Simulation summary

Task: estimate the PET-OMat-S (machine-learned potential) result for CdScSbTe [R3m].
Answer: polycrystalline shear modulus in the Voigt-Reuss-Hill approximation 6.24 GPa, polycrystalline Young's modulus (Hill) 17.73 GPa, stiffness matrix element C11 45.70 GPa, stiffness matrix element C12 31.30 GPa, stiffness matrix element C13 32.34 GPa and stiffness matrix element C33 51.52 GPa

Q: What does PBEsol give for Mg3Ir2RhIn3 [P-62m]?
A: The lowest zone-centre optic mode frequency (negative when imaginary) is 68.94 cm^-1.

Task: estimate the GFN1-xTB (tight binding) result for tetragonal PbSi5C6 [P-4m2].
Answer: volume per atom 12 Å3/atom

Task: estimate the PBEsol result for TiAl2Si [I-4m2].
Answer: product of resistivity and electron mean free path, averaged over directions 42.52 10⁻¹⁶ Ω m², in-plane ρ_0 × λ (⊥ c) 36.79 10⁻¹⁶ Ω m², (ρλ)_c 61.75 10⁻¹⁶ Ω m², ν_VRH 0.188, polycrystalline longitudinal elastic wave velocity v_l 8.286 km s⁻¹ and S-wave velocity of the polycrystalline material 5.135 km s⁻¹

Q: What does DD-PBE0 give for CuAlTe2 [Pm]?
A: The computed smallest valence-to-conduction band gap at the same k-point is 1.534 eV.
In experiments on CuAlTe2 (I-42d), the band gap is 2.06 eV.

Task: estimate the HSE06 result for rhombohedral CaIrGaSi [R3m] (on the lattice of CaIrGaAl).
Answer: density of electronic states g(E) within roughly 0.2 eV on either side of the Fermi level 0.375 states/eV per atom and ⟨v_F⟩ 7.517 10⁵ m/s

Q: What does B3LYP give for B8 BaO (+2.4% uniaxial strain along [1-100]) (remark: without LO-TO splitting)?
A: The top zone-centre optical mode is 423 cm^-1.
Experiment gives unstrained BaO (Fm-3m) a highest zone-centre phonon of 146 cm⁻¹ (infrared TO mode).

Q: What does PBEsol give for monoclinic In2Si [C2/m]?
A: The density is 6.340 g/cm³, the mean NN distance is 2.810 angstrom, the unit cell dimension a is 11.15 angstrom, the lattice parameter b is 3.547 angstrom, the unit-cell edge length c is 7.436 angstrom and the β (conventional cell) is 113.3 degrees.

Task: estimate the HSEsol result for rhombohedral BaIr2Ni [R3m].
Answer: volume per atom 22 Å3/atom

Task: estimate the PET-OMat-S (machine-learned potential) result for hexagonal TaNi6Cu [P-6m2].
Answer: lowest zone-centre optic mode frequency (negative when imaginary) 104.0 cm^-1

Q: What does PBEsol give for AgCd2InO4 [I-42m]?
A: The polycrystalline shear modulus in the Voigt-Reuss-Hill approximation is 8.00 GPa, the polycrystalline Young's modulus (Hill) is 23.38 GPa, the stiffness matrix element C11 is 108.5 GPa, the stiffness matrix element C12 is 103.9 GPa, the stiffness matrix element C13 is 96.40 GPa and the stiffness matrix element C33 is 104.0 GPa.

Task: estimate the PBEsol result for rhombohedral W4Nb3 [R3m].
Answer: density of electronic states g(E) within roughly 0.2 eV on either side of the Fermi level 0.491 states/eV per atom, polycrystalline shear modulus in the Voigt-Reuss-Hill approximation 101.9 GPa, polycrystalline Young's modulus (Hill) 270.4 GPa, stiffness matrix element C11 390.6 GPa, stiffness matrix element C12 188.4 GPa and stiffness matrix element C13 203.0 GPa

Q: What does PBEsol give for tetragonal ScGe2NbO8 [I-4]?
A: The bulk modulus B_0 is 216 GPa.

Q: What does r2SCAN give for tetragonal Pb3SnTi2O9 [P4mm]?
A: The hole effective mass m_h* harmonically averaged over directions is 0.629 m₀.

Q: What does r2SCAN give for tetragonal ordered Sr0.8Ba0.2S [I4/mmm]?
A: The m_e* is 0.45 m₀.

Task: estimate the PBEsol result for rhombohedral YInSe2 [R-3m].
Answer: stiffness matrix element C13 28.92 GPa, stiffness matrix element C33 80.93 GPa, stiffness matrix element C44 29.57 GPa, ν_VRH 0.251, polycrystalline longitudinal elastic wave velocity v_l 3.720 km s⁻¹ and S-wave velocity of the polycrystalline material 2.145 km s⁻¹

Q: What does HSE06 give for MnIrBr6 [R-3]?
A: The density of electronic states g(E) within roughly 0.4 eV on either side of the Fermi level is 0.261 states/eV per atom, the spin polarisation in the vicinity of the Fermi level is -31.04 % and the largest local spin magnetic moment μ_spin is 4.662 μB.

Task: estimate the PBEsol+DMFT result for orthorhombic Ir2Ni [Immm].
Answer: maximum PM-phase persistent d-shell moment 0.112 μB, instantaneous d-shell moment (maximum over sites) 1.045 μB and quasiparticle mass renormalisation 1.176

Q: What does LDA give for tetragonal K2ZnSiTe4 [I-42m]?
A: The bulk modulus B_0 is 25 GPa.

Q: What does r2SCAN give for orthorhombic YZn3Ni2 [Cmmm] (remark: without LO-TO splitting)?
A: The top zone-centre optical mode is 277 cm^-1.

Task: estimate the PBEsol result for tetragonal Si3Ge2Sn [I-4m2] (-3.6% uniaxial strain along [001], other dimensions held) (remark: without LO-TO splitting).
Answer: top zone-centre optical mode 469 cm^-1

Task: estimate the r²SCAN0 result for Ga5As4Sb [I-4].
Answer: computed band gap 2.0 eV

Q: What does optB88-vdW give for Pd2B [Pnnm]?
A: The lowest zone-centre optic mode frequency (negative when imaginary) is 102.2 cm^-1.

Q: What does HSE06+D3(BJ) give for monoclinic In3Ga3SSe5 [Cm]?
A: The computed band gap is 1.5 eV.